DFT results

Measurements on YHg3 (P63/mmc) find a volume of 22.56 Å³/atom (diffraction). We ran r2SCAN+rVV10 on YHg3 (P63/mmc) and found that its volume is 23 Å³ per atom.

We ran r2SCAN+rVV10 on CdIn3Sb4 (P-43m, cubic) and found that its volume is 34 Å³ per atom.

When Sc(CN2)F (P4/mbm, tetragonal) is calculated with HSE, the static dielectric constant is 10.

We ran r²SCAN on SrBeSi (P-6m2, hexagonal) and found that its density is 3.20 g/cm³, its energy above competing phases is 53 meV/atom, its cohesive energy is 3.74 eV/atom and its states at Fermi level is 0.32 per eV per atom.

We ran HSE on RbCa2Sb3O10 (P4/mmm, tetragonal) and found that its computed least direct gap is 1.79 eV and its density is 5.05 g/cm³.

We ran r²SCAN on CsGaAs (P-6m2, hexagonal) and found that its largest atomic moment is 0.14 μB, its magnetisation is 0.08 T and its size of the spin polarisation at Fermi level is 41 %.

When Y4Cu2O9 (I-42m, tetragonal) (no spin) is calculated with r2SCAN+rVV10, the formation energy is -2.7 eV per atom.

We ran HSE on Er2OS2 (P21/c) (remark: 4f levels left out) and found that its computed least direct gap is 3.72 eV.

When BaB2S4 (P4/nbm, tetragonal) (temperature: 300) is calculated with r²SCAN, the lattice thermal conductivity in its best direction at 300 K by the Boltzmann equation in r2SCAN is 18.74 W/(m K), the mean lattice thermal conductivity with one isotope of each element at 300 K by the Boltzmann equation in r2SCAN is 8.78 W/(m K), the share of the heat-carrying phonons' scattering that is by four-phonon collisions at 300 K by the Boltzmann equation in r2SCAN is 6 % and the free path beyond which half of the heat is carried at 300 K by the Boltzmann equation in r2SCAN is 21.2 nm.

We ran r²SCAN on BaPd3In2 (P6/mmm) and found that its magnetic moment is 0.0 μB per atom.

We ran GW (G₀W₀@r2SCAN) on GaRhO3 (R3c, rhombohedral) (start: r²SCAN) and found that its computed band gap is 2.8 eV.

When KGa5Sn8O16 (I-4, tetragonal) is calculated with r²SCAN, the computed Kane energy of the transition across the least direct gap is 1.09 eV.

When MgAlSi (Pnma, orthorhombic) is calculated with r²SCAN, the formation energy is 0.0 eV per atom.

As measured, KBO2 (R-3c) has a density of 2.3 g/cm³ (298 K). When potassium metaborate (R-3c, rhombohedral) is calculated with r²SCAN, the density is 2.40 g/cm³, the energy above competing phases is -49 meV/atom and the cohesive energy is 5.65 eV/atom.

We ran r²SCAN on Hf3Mo3AlAs2 (P-62m, hexagonal) and found that its density is 10.84 g/cm³, its cohesive energy is 5.62 eV/atom and its states at Fermi level is 0.647 per eV per atom.

We ran rev-vdW-DF2 on TlHgF2 (C2/m, monoclinic) and found that its magnetic moment is 0.0 μB per atom.

When KAuPo2 (P4/mbm, tetragonal) is calculated with r2SCAN+rVV10, the density is 7.87 g/cm³, the energy above competing phases is 43 meV/atom and the cohesive energy is 2.84 eV/atom.

When Pa2AsP (R-3m) is calculated with r²SCAN, the magnetic moment is 0.0 μB per atom.

When BaGa2As2 (P2_1/c, monoclinic) is calculated with r²SCAN, the magnetic moment is 0.0 μB per atom.

We ran r²SCAN on Ge2N3H (Cmc2_1, orthorhombic) and found that its volume is 12 Å³ per atom.

We ran the Bethe-Salpeter equation (on r2SCAN's bands) on β-antimony(III,V) oxide (C2/c, monoclinic) and found that its binding energy of the lowest singlet exciton by the Bethe-Salpeter equation is 0.339 eV and its height of the lowest singlet exciton above the lowest triplet is 68.2 meV.

We ran G₀W₀@r2SCAN on HgF2·H2O (Cm, monoclinic) (start: r²SCAN) and found that its least direct gap by G0W0 from r2SCAN is 4.91 eV and its excess of the least direct gap over the band gap by G0W0 from r2SCAN is 0.07 eV.

We ran r²SCAN on Cs2CaH4 (I4/mmm, tetragonal) and found that its electronic permittivity by r2SCAN is 3.07.

We ran r2SCAN+rVV10 on Ba2Bi2Sb (Imm2) and found that its formation energy is -1.0 eV per atom.

We ran r2SCAN+rVV10 on GaZrS3 (R3m, rhombohedral) and found that its magnetic moment is 0.0 μB per atom.

When InSbO4 (I41md) (temperature: 300, bands: hse06, carriers: holes, doping: 19) is calculated with r2SCAN's bands fitted to HSE06's (with spin-orbit coupling), the band gap of the bands used, in HSE06 with spin-orbit coupling is 2.32 eV.

When CaCdS2 (R-3m, rhombohedral) is calculated with HSE, the computed band gap is 3.4 eV.

We ran r2SCAN with independent particles and HSE06's gap, where absorption reaches 1 per μm on Rb4ZrTe3Se (Pnma) (gap: HSE06, wavelength: 589, thickness: 500) (remark: by direct transitions alone, 0.02 eV above the indirect gap) and found that its photon energy at which absorption reaches 1 per μm is 3.12 eV.

When half-Heusler ZrIrAs (F-43m, cubic) (start: r²SCAN) is calculated with GW (G₀W₀@r2SCAN), the computed band gap is 0.9 eV.

When AcMgBiAs (I4/mmm) is calculated with r2SCAN+rVV10, from the optical spectrum, the plasma energy of the free electrons is 4.16 eV.

When Ti5Si3O (P6_3/mcm, hexagonal) is calculated with r²SCAN, the density is 4.64 g/cm³, the energy above competing phases is -54 meV/atom, the cohesive energy is 5.79 eV/atom and the states at Fermi level is 0.53 per eV per atom.

We ran at 1064 nm, r2SCAN carried to HSE06's gap by Miller's rule on PbTe2F10 (P-4m2) (wavelength: 1064) and found that its phase-matched effective d at 1064 nm in the best direction is 0.95 pm/V, its phase-matched d²/n³ at 1064 nm is 0.24 pm²/V², its powder's d at 1064 nm is 0.90 pm/V and its largest d for like polarisations at 1064 nm is 1.23 pm/V.